Compound & Space group & Functional & Cell volume per atom [Å3/atom] & experimental value \\
\hline
B12MgSi2 & C2/m & DFT (r2SCAN) & 9.4 & B12MgSi2 (Pnma): volume 9.35 Å³/atom (diffraction) \\
Rb2Mg3Mo6O16 & P-3m1 & DFT (r2SCAN) & 13.0 & - \\
Y2Al25N27 & I-4m2 & DFT (r2SCAN) & 10.9 & - \\
CsKSe2 & Pmc21 & r²SCAN+rVV10 & 33.9 & - \\
Br12Ge3Sc2 & Pm & r²SCAN+rVV10 & 29.7 & - \\
Li2MgS4Sn & Pc & r²SCAN+rVV10 & 22.0 & - \\
CaCl2KNaSb2SeY2Zr & P4/nmm & DFT (LDA) & 25.4 & - \\
Er2RhSi3 & C2221 & r²SCAN+rVV10 & 18.6 & Er2RhSi3 (P-62c): volume 18.24 Å³/atom (diffraction) \\
Ca15GeNaO64Y31 & R3m & DFT (r2SCAN) & 15.7 & - \\
Pd13Be11Ga2 & Cmmm & DFT (r2SCAN) & 11.7 & - \\
Ba4Mg3Na8O32P8Zn & P-1 & DFT (r2SCAN) & 12.1 & - \\
Bi2O3 & P-421c & r²SCAN+rVV10 & 16.7 & volume 16.88 Å³/atom (diffraction) \\
spinel GeN4Sn2 & - & r²SCAN+rVV10 & 11.9 & - \\
HgIn2SnS6 & I41/amd & DFT (r2SCAN) & 24.1 & - \\
AgEr2O4 & Cmce & DFT (r2SCAN) & 13.2 & - \\
NiPd2Y7 & Cmc21 & BEEF-vdW & 26.8 & - \\
AgGa3Zr5 & P63/mcm & DFT (r2SCAN) & 19.6 & - \\
NaAgAl2O4 & Pc & DFT (r2SCAN) & 12.5 & - \\
Ag2HgGeTe4 & I-42m & r²SCAN+rVV10 & 31.6 & - \\
CoLu3 & Pnma & DFT (r2SCAN) & 23.1 & - \\
Ba4Hf3O12Th & P4/mnc & hybrid DFT (HSE06) & 15.5 & - \\
CaCu3O12Pt4 & Im-3 & DFT (r2SCAN) & 10.6 & volume 10.50 Å³/atom (diffraction) \\
N5Ti6 & C2/m & DFT (PBEsol) & 10.1 & - \\
KS3Sb & P21 & DFT (r2SCAN) & 29.1 & - \\
Hf2BBi2 & R-3m & DFT (r2SCAN) & 24.0 & - \\
Si12B13O24N13 & P-6 & DFT (r2SCAN) & 12.6 & - \\
GaN4Zr4 & Cmcm & DFT (r2SCAN) & 13.0 & - \\
Se4Te4Y5 & C2/m & r²SCAN+rVV10 & 31.9 & - \\
Ba2CsLi2Pt2 & I4/mmm & r²SCAN+rVV10 & 32.1 & - \\
LiO16V7 & Pm & DFT (r2SCAN) & 11.2 & - \\
K6S2Te & Immm & hybrid DFT (HSE06) & 37.7 & - \\
Al3As4Ga & P-43m & r²SCAN+rVV10 & 22.7 & - \\